{"formula": "HfLi8O6", "sg": "R-3", "case": "[0001] axis strained uniaxially by +2%", "xc": "GLLB-SC", "calculated smallest valence-to-conduction band gap at the same k-point [eV]": 8.790}
{"formula": "BiLi2NbO6", "sg": "R3", "xc": "HSE06@PBE", "calculated smallest valence-to-conduction band gap at the same k-point [eV]": 2.870}
{"formula": "LaAlO3 (lanthanum aluminate)", "sg": "P21/m", "xc": "DFT-PBEsol", "calculated smallest valence-to-conduction band gap at the same k-point [eV]": 4.339, "lab value": "LaAlO3 (perovskite, R-3c): band gap = 5.6 eV"}
{"formula": "GeHfO8Si2", "sg": "I-4m2", "xc": "DFT-HSE06", "calculated smallest valence-to-conduction band gap at the same k-point [eV]": 3.288}
{"formula": "S3SeSn2", "case": "2D form, biaxially strained in plane by +3%", "xc": "DFT-PBE", "calculated smallest valence-to-conduction band gap at the same k-point [eV]": 1.340}
{"formula": "wurtzite ZnS", "sg": "P63mc", "case": "-3% uniaxial strain along [11-20]", "xc": "DFT-PBEsol", "calculated smallest valence-to-conduction band gap at the same k-point [eV]": 2.045, "lab value": "unstrained ZnS (P63mc): band gap = 3.87 eV"}
{"formula": "MoSeTe", "sg": "P-6m2", "case": "under biaxial strain of -2.4% in the (0001) plane", "xc": "HSE03", "calculated smallest valence-to-conduction band gap at the same k-point [eV]": 1.091}
{"formula": "AlBN2", "sg": "Pmm2", "xc": "HSE06@PBE", "calculated smallest valence-to-conduction band gap at the same k-point [eV]": 4.210}
{"formula": "MgSiO3 (magnesium metasilicate)", "sg": "R32", "xc": "PBE0@PBE", "calculated smallest valence-to-conduction band gap at the same k-point [eV]": 8.026, "lab value": "MgSiO3 (enstatite, Pbca): band gap = 8.8 eV (300 K, normal-incidence specular reflectance)"}
{"formula": "wurtzite beryllium telluride", "sg": "P63mc", "case": "[11-20] axis strained uniaxially by +0.75%", "xc": "HSE06@PBE", "calculated smallest valence-to-conduction band gap at the same k-point [eV]": 3.486, "lab value": "unstrained BeTe (F-43m): smallest direct gap = 4.1 eV (298 K)"}
{"formula": "CdPb3Se4", "sg": "C2/m", "case": "+3% biaxial strain in (100), no Poisson relaxation", "xc": "PBE0@PBE", "calculated smallest valence-to-conduction band gap at the same k-point [eV]": 2.083}
{"formula": "GeSi3O8", "sg": "C2", "case": "+3% biaxial strain in the (001) plane", "xc": "HSE06@PBE", "calculated smallest valence-to-conduction band gap at the same k-point [eV]": 6.304}
{"formula": "cubic CaZrO3", "sg": "Pm-3m", "xc": "GW (G₀W₀@PBEsol)", "calculated smallest valence-to-conduction band gap at the same k-point [eV]": 5.401}
{"formula": "Al2BiGaO6", "sg": "Pm", "xc": "HSE06@PBE", "calculated smallest valence-to-conduction band gap at the same k-point [eV]": 3.929}
{"formula": "HfO8TiZr2", "sg": "P-4m2", "case": "P = 4 GPa", "xc": "DFT-PBEsol", "calculated smallest valence-to-conduction band gap at the same k-point [eV]": 2.358}
{"formula": "CsCu2Hf2N4Rb", "sg": "I-42m", "case": "under biaxial strain of +1.5% in the (001) plane", "xc": "DFT-PBE", "remark": "doubtful: the gap is so narrow that the bands may be crossed or inverted", "calculated smallest valence-to-conduction band gap at the same k-point [eV]": 0.712}
{"formula": "Cd3SSe5Zn3", "sg": "P3m1", "xc": "DFT-PBEsol", "calculated smallest valence-to-conduction band gap at the same k-point [eV]": 0.735}
{"formula": "CaF4Sr", "sg": "R-3m", "case": "under biaxial strain of +1.5% in the (0001) plane", "xc": "GW (G₀W₀@PBE)", "calculated smallest valence-to-conduction band gap at the same k-point [eV]": 10.38}
{"formula": "AlGa3N4", "sg": "Amm2", "case": "[010] axis strained uniaxially by +2%", "xc": "DFT-PBE", "calculated smallest valence-to-conduction band gap at the same k-point [eV]": 2.289, "lab value": "AlGa3N4 (alloy, P63mc): band gap = 3.95 eV (film, 106 nm, 300 K, spectroscopic ellipsometry)"}
{"formula": "3C-SiC", "sg": "F-43m", "case": "+1% biaxial strain in the (001) plane, other dimensions held", "xc": "GW (G₀W₀@PBE)", "calculated smallest valence-to-conduction band gap at the same k-point [eV]": 5.541, "lab value": "unstrained SiC (cubic, F-43m): smallest direct gap = 6.0 eV (300 K)"}
{"formula": "In6SSe5", "case": "2D form, uniaxial strain of +2% parallel to the shortest primitive vector", "xc": "PBE+D4", "calculated smallest valence-to-conduction band gap at the same k-point [eV]": 1.507}
{"formula": "GeSi5", "sg": "I-4m2", "case": "under biaxial strain of -0.75% in the (001) plane", "xc": "HSE06@PBE", "calculated smallest valence-to-conduction band gap at the same k-point [eV]": 1.234}
{"formula": "AlAs (aluminum arsenide)", "xc": "WC", "calculated smallest valence-to-conduction band gap at the same k-point [eV]": 1.865, "lab value": "smallest direct gap = 3.03 eV (zinc blende, 300 K)"}
{"formula": "ZrSi7C8", "sg": "P3m1", "xc": "HSE06@PBE", "calculated smallest valence-to-conduction band gap at the same k-point [eV]": 1.413}
{"formula": "CdS (cadmium sulfide)", "sg": "P63mc", "case": "in the unit cell of CdSe", "xc": "DFT-PBEsol", "calculated smallest valence-to-conduction band gap at the same k-point [eV]": 0.793, "lab value": "unstrained CdS (P63mc): band gap = 2.4 eV (295 K)"}
{"formula": "SSeSn", "case": "2D form", "xc": "DFT-r2SCAN", "calculated smallest valence-to-conduction band gap at the same k-point [eV]": 0.962}
{"formula": "BAl2N3", "sg": "Immm", "xc": "DFT (LDA)", "calculated smallest valence-to-conduction band gap at the same k-point [eV]": 3.724}
{"formula": "As2CaCd2", "sg": "P-3m1", "case": "under biaxial strain of -1.5% in the (0001) plane", "xc": "GW (G₀W₀@PBE)", "calculated smallest valence-to-conduction band gap at the same k-point [eV]": 0.643}
{"formula": "Zn3InAlO6", "sg": "R3m", "case": "+2% uniaxial strain along [0001], other dimensions held", "xc": "DFT-PBEsol", "calculated smallest valence-to-conduction band gap at the same k-point [eV]": 1.218}
{"formula": "sodium sulfate-V", "xc": "HSE06@PBE", "calculated smallest valence-to-conduction band gap at the same k-point [eV]": 7.190}
{"formula": "WCr3O12", "sg": "Pm", "xc": "HSEsol", "calculated smallest valence-to-conduction band gap at the same k-point [eV]": 2.539}
{"formula": "WMoSe4", "case": "sheet, on the lattice of WMoS4", "xc": "WC", "calculated smallest valence-to-conduction band gap at the same k-point [eV]": 1.415}